Calculated properties

DFT-PBE gives RuIn3 in P42/mnm a volume of 23.1 Å³ per atom.

rev-vdW-DF2 predicts that SrB6 (strontium hexaboride) in Pm-3m, cubic has a volume of 10.4 Å³ per atom.

RPBE predicts that BiCu3O2(SeO3)2Cl in Pmmn, orthorhombic has a volume of 16.9 Å³ per atom. In experiments on BiCu3O2(SeO3)2Cl (Pmmn), the volume is 14.73 Å³/atom (diffraction).

revPBE+D3 gives pyrite-type ruthenium disulfide in Pa-3, cubic a volume of 14.4 Å³ per atom. In the lab, RuS2 (Pa-3) shows a volume of 14.72 Å³/atom (diffraction).

PBE+D3 predicts that NbBr5 (niobium pentabromide) in P-1, triclinic has a volume of 30.9 Å³ per atom. In the lab, it shows a volume of 30.28 Å³/atom (215 K, diffraction).

PBE+D3 gives jamesonite Pb4FeSb6S14 (remark: D3 may have made this false) a volume of 23.4 Å³ per atom. Experimentally, Pb4FeSb6S14 (P21/c) has a volume of 23.81 Å³/atom (diffraction).

r²SCAN+D3 predicts that palmierite-type barium orthovanadate has a volume of 15.7 Å³ per atom. As measured, it has a volume of 15.70 Å³/atom (diffraction).

DFT-PBEsol predicts that NdB4 (neodymium tetraboride) in P4/mbm, tetragonal has a volume of 10.6 Å³ per atom. Measurements on NdB4 (P4/mbm) find a volume of 10.56 Å³/atom (diffraction).

r²SCAN+D3 gives A15 niobium-germanium a volume of 16.8 Å³ per atom. When Nb3Ge (Pm-3n) is measured, the volume is 17.25 Å³/atom (diffraction).

BLYP predicts that Ba2V2Te2O11 in P21/m, monoclinic has a volume of 18.0 Å³ per atom. Experimentally, Ba2V2Te2O11 (P21/m) has a volume of 16.18 Å³/atom (293 K, diffraction).

r²SCAN+rVV10 gives K4Si23 clathrate a volume of 20.1 Å³ per atom. In experiments on it, the volume is 20.24 Å³/atom (diffraction).

vdW-DF3-opt2 predicts that CaWO4 in I41/a has a volume of 12.9 Å³ per atom. Measurements on CaWO4 (I41/a) find a volume of 13.02 Å³/atom (298 K, diffraction).

r²SCAN+D4 gives type-I clathrate Ba4Cu3Ge20 a volume of 22.3 Å³ per atom. Experiment gives it a volume of 22.53 Å³/atom (diffraction).

AM05 predicts that Co3Al2Si3O12 in Ia-3d has a volume of 9.3 Å³ per atom. Experimentally, it has a volume of 9.41 Å³/atom (diffraction).

vdW-DF2 gives Ag2PdO2 in Immm, orthorhombic a volume of 15.6 Å³ per atom. Measurements on it find a volume of 13.56 Å³/atom (diffraction).

revTPSS gives ZnCr2Se4 in Fd-3m a volume of 20.7 Å³ per atom.

r²SCAN+D4 gives magnesite (magnesium carbonate) a volume of 9.2 Å³ per atom. In the lab, it shows a volume of 9.30 Å³/atom (diffraction).

vdW-DF3-opt2 gives RbSn2Br5 in I4/mcm a volume of 31.2 Å³ per atom.

r²SCAN, at 300 K with vibrations predicts that scandium aluminate perovskite in Pnma, orthorhombic has a volume of 9.4 Å³ per atom. As measured, ScAlO3 (Pnma) has a volume of 9.30 Å³/atom (283 K, diffraction).

revTPSS predicts that Bi12GeO20 in I23 has a volume of 15.8 Å³ per atom. When it is measured, the volume is 15.82 Å³/atom (diffraction).

AM05 predicts that TlAsSe2 in P21/c, monoclinic has a volume of 27.7 Å³ per atom. As measured, it has a volume of 27.29 Å³/atom (293 K, diffraction).

r²SCANh gives GdMnO3 (gadolinium manganite) in Pnma, orthorhombic a volume of 11.6 Å³ per atom. Experiment gives it a volume of 11.59 Å³/atom (diffraction).

rev-vdW-DF2 gives WOCl4 (tungsten oxytetrachloride) in I4, tetragonal a volume of 23.4 Å³ per atom. Measurements on it find a volume of 23.94 Å³/atom (diffraction).

r²SCAN+D4 predicts that tetragonal sodium thioantimonate has a volume of 22.9 Å³ per atom. Measurements on it find a volume of 23.39 Å³/atom (diffraction).

MS2 predicts that fangite (Tl3AsS4) has a volume of 27.9 Å³ per atom. Experiment gives Tl3AsS4 (Pnma) a volume of 27.39 Å³/atom (diffraction).

DFT-r2SCAN predicts that AlB2-type vanadium diboride has a volume of 7.8 Å³ per atom. When VB2 (P6/mmm) is measured, the volume is 7.93 Å³/atom (295 K, diffraction).

DFT-HSE06 predicts that joegoldsteinite (manganese thiochromite) has a volume of 18.7 Å³ per atom. In experiments on it, the volume is 18.45 Å³/atom (diffraction).

revPBE predicts that LuRh2 Laves phase has a volume of 17.7 Å³ per atom. In the lab, it shows a volume of 16.99 Å³/atom (diffraction).

PET-OMat (a learned potential that was trained on PBE), at its own relaxed structure and not DFT's gives LaB4 in P4/mbm a volume of 11.1 Å³ per atom. As measured, it has a volume of 11.21 Å³/atom (diffraction).

HSEsol gives Sb2O3 (antimony trioxide) in Fd-3m, cubic a volume of 17.1 Å³ per atom. Experiment gives Sb2O3 (Fd-3m) a volume of 17.34 Å³/atom (diffraction).

B3LYP gives LiNO3 (lithium nitrate) in R-3c, rhombohedral a volume of 9.9 Å³ per atom.

r²SCAN+D4 predicts that La4FeSb2Se10 in Pbcm, orthorhombic has a volume of 25.4 Å³ per atom. Measurements on it find a volume of 25.19 Å³/atom (293 K, diffraction).